Simulation summary

## Sr2Co2O5 [Ima2]
r2SCAN+D4 results
elastic stiffness c33: 194 GPa
elastic stiffness c44: 50.5 GPa
elastic stiffness c66: 57.2 GPa

## zinc-blende gallium monophosphide [F-43m]
AM05 results
elastic stiffness c33: 133 GPa
elastic stiffness c44: 68.0 GPa
elastic stiffness c66: 68.0 GPa
lab value: C44 = 70.3 GPa (quoted from Yogurtcu et al. 1981)

## cubic trivanadium silicide
RPBE results
elastic stiffness c33: 234 GPa
elastic stiffness c44: 64.6 GPa
elastic stiffness c66: 64.6 GPa
lab value: C44 = 81 GPa (A15)

## zinc-blende mercury(II) selenide [F-43m]
r2SCAN+D3 results
elastic stiffness c33: 61.4 GPa
elastic stiffness c44: 20.6 GPa
elastic stiffness c66: 20.6 GPa
lab value: C44 = 22.01 GPa (300 K, 10 MHz ultrasonic pulse-echo)

## crocoite (lead(II) chromate)
rev-vdW-DF2 results
elastic stiffness c33: 75.6 GPa
elastic stiffness c44: 25.3 GPa
elastic stiffness c66: 17.0 GPa

## La2Zr2O7 (lanthanum zirconium oxide) [Fd-3m]
BLYP results
elastic stiffness c33: 254 GPa
elastic stiffness c44: 81.5 GPa
elastic stiffness c66: 81.5 GPa

## zirconium tin carbide MAX phase [P6_3/mmc]
HSE06+D3 results
elastic stiffness c33: 273 GPa
elastic stiffness c44: 116 GPa
elastic stiffness c66: 101 GPa

## benitoite-type BaTiSi3O9
PBE+D3 results
elastic stiffness c33: 209 GPa
elastic stiffness c44: 54.7 GPa
elastic stiffness c66: 58.5 GPa

## α-trimagnesium dibismuthide [P-3m1]
revTPSS results
elastic stiffness c33: 71.6 GPa
elastic stiffness c44: 16.5 GPa
elastic stiffness c66: 14.5 GPa

## alpha-beryllium dihydride
RPBE results
elastic stiffness c33: 79.8 GPa
elastic stiffness c44: 29.2 GPa
elastic stiffness c66: 19.7 GPa

## tetragonal moly disilicide
PBEsol results
elastic stiffness c33: 525 GPa
elastic stiffness c44: 206 GPa
elastic stiffness c66: 202 GPa
lab value: C33 = 514.5 GPa, C44 = 204.2 GPa, C66 = 193.6 GPa

## rock-salt baria [Fm-3m]
r2SCAN+rVV10 results
elastic stiffness c33: 141 GPa
elastic stiffness c44: 33.5 GPa
elastic stiffness c66: 33.5 GPa
lab value: C44 = 35.5 GPa (single crystal, 293 K, ultrasonic)

## L12 Zr3Al
revPBE+D3 results
elastic stiffness c33: 162 GPa
elastic stiffness c44: 87.0 GPa
elastic stiffness c66: 87.0 GPa

## diaspore (aluminium oxide hydroxide) [Pnma]
PBE0 results
elastic stiffness c33: 257 GPa
elastic stiffness c44: 99.1 GPa
elastic stiffness c66: 130 GPa

## Ca4Al6WO16 [I-43m]
PBE results
elastic stiffness c33: 106 GPa
elastic stiffness c44: 51.8 GPa
elastic stiffness c66: 51.8 GPa

## CuH (cuprous hydride) [P6_3mc]
optB86b-vdW results
elastic stiffness c33: 155 GPa
elastic stiffness c44: 33.4 GPa
elastic stiffness c66: 32.3 GPa

## cadmium silicon diphosphide chalcopyrite
PBEsol results
elastic stiffness c33: 109 GPa
elastic stiffness c44: 54.3 GPa
elastic stiffness c66: 52.4 GPa

## cobalt triphosphide skutterudite
vdW-DF3-opt2 results
elastic stiffness c33: 327 GPa
elastic stiffness c44: 114 GPa
elastic stiffness c66: 114 GPa

## Zr2InC MAX phase
RPBE results
elastic stiffness c33: 204 GPa
elastic stiffness c44: 69.3 GPa
elastic stiffness c66: 91.1 GPa

## AlB2-type magnesium diboride [P6/mmm]
PBE+D3 results
elastic stiffness c33: 276 GPa
elastic stiffness c44: 80.9 GPa
elastic stiffness c66: 193 GPa

## CaB6 (calcium boride) [Pm-3m]
AM05 results
elastic stiffness c33: 443 GPa
elastic stiffness c44: 38.7 GPa
elastic stiffness c66: 38.7 GPa

## pyrope (Mg3Al2Si3O12)
r2SCAN results
elastic stiffness c33: 302 GPa
elastic stiffness c44: 93.0 GPa
elastic stiffness c66: 93.0 GPa
lab value: C44 = 91.6 GPa (pyrope, garnet, single crystal, 298 K)

## normal spinel magnesium aluminium oxide
RPBE results
elastic stiffness c33: 243 GPa
elastic stiffness c44: 138 GPa
elastic stiffness c66: 138 GPa
lab value: C44 = 154.8 GPa (spinel, 293 K)

## wulfenite (PbMoO4) [I41/a]
vdW-DF3-opt2 results
elastic stiffness c33: 95.2 GPa
elastic stiffness c44: 27.0 GPa
elastic stiffness c66: 40.9 GPa
lab value: C33 = 92 GPa (wulfenite, 298 K), C44 = 26.7 GPa (wulfenite, 298 K), C66 = 33.7 GPa (wulfenite, 298 K)